Simulation summary

DFT (PBEsol) gives Ti₂NP (space group R3m, No. 160) (fixed Ti₂NAs cell) (remark: doubtful) a basal-plane resistivity due to electron-phonon scattering at 300 K of 24.51 μΩ·cm, a c-axis electron-phonon resistivity at 300 K of 26.65 μΩ·cm, an e-ph coupling constant of 0.115 and a 300 K electron mean free path of 22.43 nm.
DFT (r2SCAN) predicts that IrRu (space group I4₁/amd, No. 141) has a basal-plane resistivity due to electron-phonon scattering at 300 K of 6.864 μΩ·cm, a c-axis electron-phonon resistivity at 300 K of 7.580 μΩ·cm, an e-ph coupling constant of 0.554 and a 300 K electron mean free path of 6.250 nm.
DFT (PBEsol) gives Zr₄TiCu (space group P4/mmm, No. 123) (remark: doubtful) a basal-plane resistivity due to electron-phonon scattering at 300 K of 106.0 μΩ·cm, a c-axis electron-phonon resistivity at 300 K of 163.7 μΩ·cm, an e-ph coupling constant of 1.906 and a 300 K electron mean free path of 1.135 nm.
DFT (r2SCAN) gives W₄Pt (space group R3̄m, No. 166) (fixed V₄Pt cell) a basal-plane resistivity due to electron-phonon scattering at 300 K of 24.55 μΩ·cm, a c-axis electron-phonon resistivity at 300 K of 15.57 μΩ·cm, an e-ph coupling constant of 0.679 and a 300 K electron mean free path of 4.630 nm.
DFT (PBEsol) predicts that TiZn₃Ga₃ (space group R3̄m, No. 166) has a basal-plane resistivity due to electron-phonon scattering at 300 K of 14.27 μΩ·cm, a c-axis electron-phonon resistivity at 300 K of 20.78 μΩ·cm, an e-ph coupling constant of 0.287 and a 300 K electron mean free path of 11.70 nm.
DFT (r2SCAN) predicts that Zr₄RuCu (space group P4/mmm, No. 123) has a basal-plane resistivity due to electron-phonon scattering at 300 K of 19.35 μΩ·cm, a c-axis electron-phonon resistivity at 300 K of 52.22 μΩ·cm, an e-ph coupling constant of 0.366 and a 300 K electron mean free path of 6.538 nm.
DFT (r2SCAN) gives BaTaRuAs2 (space group I-4m2) a basal-plane resistivity due to electron-phonon scattering at 300 K of 62.25 μΩ·cm, a c-axis electron-phonon resistivity at 300 K of 539.4 μΩ·cm, an e-ph coupling constant of 0.734 and a 300 K electron mean free path of 2.754 nm.
DFT (PBEsol) gives CdAg3 (space group P-6m2) a basal-plane resistivity due to electron-phonon scattering at 300 K of 3.961 μΩ·cm, a c-axis electron-phonon resistivity at 300 K of 3.210 μΩ·cm, an e-ph coupling constant of 0.244 and a 300 K electron mean free path of 27.68 nm.
DFT (r2SCAN) gives Hf₄ZrRh (space group P4/mmm, No. 123) a basal-plane resistivity due to electron-phonon scattering at 300 K of 40.20 μΩ·cm, a c-axis electron-phonon resistivity at 300 K of 86.18 μΩ·cm, an e-ph coupling constant of 0.607 and a 300 K electron mean free path of 3.011 nm.
DFT (r2SCAN) predicts that Ta₂Ru (space group P3̄m1, No. 164) has a basal-plane resistivity due to electron-phonon scattering at 300 K of 12.81 μΩ·cm, a c-axis electron-phonon resistivity at 300 K of 11.03 μΩ·cm, an e-ph coupling constant of 0.264 and a 300 K electron mean free path of 15.17 nm.
DFT (r2SCAN) gives YIrGa₅ (space group P4/mmm, No. 123) a basal-plane resistivity due to electron-phonon scattering at 300 K of 17.34 μΩ·cm, a c-axis electron-phonon resistivity at 300 K of 25.23 μΩ·cm, an e-ph coupling constant of 0.411 and a 300 K electron mean free path of 9.114 nm.
DFT (PBEsol) gives Zr₂CSn (space group R3̄m, No. 166) (fixed Ti₂CSn cell) a basal-plane resistivity due to electron-phonon scattering at 300 K of 10.80 μΩ·cm, a c-axis electron-phonon resistivity at 300 K of 17.22 μΩ·cm, an e-ph coupling constant of 0.299 and a 300 K electron mean free path of 12.73 nm.
DFT (r2SCAN) gives Zr₂B (space group R3m, No. 160) a basal-plane resistivity due to electron-phonon scattering at 300 K of 49.29 μΩ·cm, a c-axis electron-phonon resistivity at 300 K of 233.5 μΩ·cm, an e-ph coupling constant of 0.801 and a 300 K electron mean free path of 3.653 nm.
DFT (PBEsol) predicts that rhombohedral Ni₃S₂ has a basal-plane resistivity due to electron-phonon scattering at 300 K of 15.68 μΩ·cm, a c-axis electron-phonon resistivity at 300 K of 15.69 μΩ·cm, an e-ph coupling constant of 0.141 and a 300 K electron mean free path of 12.79 nm.
DFT (PBEsol) gives Zr₃NbGa₂C₂ (space group P3m1, No. 156) (fixed Zr₃NbAl₂C₂ cell) a basal-plane resistivity due to electron-phonon scattering at 300 K of 37.64 μΩ·cm, a c-axis electron-phonon resistivity at 300 K of 72.80 μΩ·cm, an e-ph coupling constant of 0.384 and a 300 K electron mean free path of 6.563 nm.
DFT (PBEsol) predicts that Hf2GaN (space group R3m) (at 2.5 GPa) has a basal-plane resistivity due to electron-phonon scattering at 300 K of 17.70 μΩ·cm, a c-axis electron-phonon resistivity at 300 K of 33.54 μΩ·cm, an e-ph coupling constant of 0.334 and a 300 K electron mean free path of 7.893 nm.
DFT (PBEsol) gives Nb₅V₂ (space group R3̄m, No. 166) a basal-plane resistivity due to electron-phonon scattering at 300 K of 35.26 μΩ·cm, a c-axis electron-phonon resistivity at 300 K of 33.59 μΩ·cm, an e-ph coupling constant of 1.270 and a 300 K electron mean free path of 1.911 nm.
DFT (r2SCAN) predicts that Nb2Rh (space group I4/mcm) has a basal-plane resistivity due to electron-phonon scattering at 300 K of 58.95 μΩ·cm, a c-axis electron-phonon resistivity at 300 K of 61.94 μΩ·cm, an e-ph coupling constant of 0.590 and a 300 K electron mean free path of 3.017 nm.
DFT (r2SCAN) gives WNi₃ (space group P6₃/mmc, No. 194) a basal-plane resistivity due to electron-phonon scattering at 300 K of 31.68 μΩ·cm, a c-axis electron-phonon resistivity at 300 K of 83.22 μΩ·cm, an e-ph coupling constant of 0.430 and a 300 K electron mean free path of 4.512 nm.
DFT (r2SCAN) gives NbWAl (space group I4mm) a basal-plane resistivity due to electron-phonon scattering at 300 K of 37.08 μΩ·cm, a c-axis electron-phonon resistivity at 300 K of 28.49 μΩ·cm, an e-ph coupling constant of 0.358 and a 300 K electron mean free path of 6.103 nm.
DFT (r2SCAN) predicts that TiRu₃ (space group P6₃/mmc, No. 194) (remark: doubtful) has a basal-plane resistivity due to electron-phonon scattering at 300 K of 80.58 μΩ·cm, a c-axis electron-phonon resistivity at 300 K of 44.10 μΩ·cm, an e-ph coupling constant of 1.503 and a 300 K electron mean free path of 1.356 nm.
As measured, HfGe (Pnma) has a resistivity of 160 μΩ cm (polycrystal, 293 K, four-probe). DFT (r2SCAN) predicts that HfGe (space group P6₃/mmc, No. 194) has a basal-plane resistivity due to electron-phonon scattering at 300 K of 19.62 μΩ·cm, a c-axis electron-phonon resistivity at 300 K of 13.49 μΩ·cm, an e-ph coupling constant of 0.111 and a 300 K electron mean free path of 28.11 nm.
DFT (r2SCAN) predicts that ordered BaGa₀.₅Al₃.₅ (space group P4̄m2, No. 115) has a basal-plane resistivity due to electron-phonon scattering at 300 K of 20.19 μΩ·cm, a c-axis electron-phonon resistivity at 300 K of 87.79 μΩ·cm, an e-ph coupling constant of 0.297 and a 300 K electron mean free path of 10.92 nm.
DFT (r2SCAN) predicts that TaTiW3 (space group I4mm) has a basal-plane resistivity due to electron-phonon scattering at 300 K of 10.71 μΩ·cm, a c-axis electron-phonon resistivity at 300 K of 20.57 μΩ·cm, an e-ph coupling constant of 0.521 and a 300 K electron mean free path of 6.321 nm.
DFT (r2SCAN) predicts that YCu₂Si (space group P6₃/mmc, No. 194) has a basal-plane resistivity due to electron-phonon scattering at 300 K of 20.21 μΩ·cm, a c-axis electron-phonon resistivity at 300 K of 61.86 μΩ·cm, an e-ph coupling constant of 0.750 and a 300 K electron mean free path of 6.669 nm.
DFT (r2SCAN) gives Au2NiIn (space group I-4m2) a basal-plane resistivity due to electron-phonon scattering at 300 K of 14.56 μΩ·cm, a c-axis electron-phonon resistivity at 300 K of 8.643 μΩ·cm, an e-ph coupling constant of 0.357 and a 300 K electron mean free path of 9.140 nm.
DFT (r2SCAN) gives TaNbAg (space group P4/nmm, No. 129) a basal-plane resistivity due to electron-phonon scattering at 300 K of 21.06 μΩ·cm, a c-axis electron-phonon resistivity at 300 K of 21.90 μΩ·cm, an e-ph coupling constant of 0.452 and a 300 K electron mean free path of 6.592 nm.
DFT (r2SCAN) predicts that MgTaAu2 (space group P4/mmm) (on the lattice of MgTaIr2) has a basal-plane resistivity due to electron-phonon scattering at 300 K of 12.77 μΩ·cm, a c-axis electron-phonon resistivity at 300 K of 18.61 μΩ·cm, an e-ph coupling constant of 0.555 and a 300 K electron mean free path of 6.787 nm.
DFT (r2SCAN) predicts that ordered Hf₀.₅Ti₀.₅Al₃ (space group P6̄m2, No. 187) has a basal-plane resistivity due to electron-phonon scattering at 300 K of 30.20 μΩ·cm, a c-axis electron-phonon resistivity at 300 K of 21.52 μΩ·cm, an e-ph coupling constant of 0.490 and a 300 K electron mean free path of 5.386 nm.
DFT (r2SCAN) predicts that CaCo2SiP (space group I4mm) has a basal-plane resistivity due to electron-phonon scattering at 300 K of 20.20 μΩ·cm, a c-axis electron-phonon resistivity at 300 K of 15.52 μΩ·cm, an e-ph coupling constant of 0.213 and a 300 K electron mean free path of 8.608 nm.
DFT (r2SCAN) predicts that CaNiGe (space group P4/nmm, No. 129) has a basal-plane resistivity due to electron-phonon scattering at 300 K of 29.22 μΩ·cm, a c-axis electron-phonon resistivity at 300 K of 69.70 μΩ·cm, an e-ph coupling constant of 0.542 and a 300 K electron mean free path of 4.064 nm.
DFT (PBEsol) gives La2CuO2 (space group I4/mmm) (on the lattice of La2ZnO2) (remark: doubtful) a basal-plane resistivity due to electron-phonon scattering at 300 K of 49.31 μΩ·cm and a 300 K electron mean free path of 4.458 nm.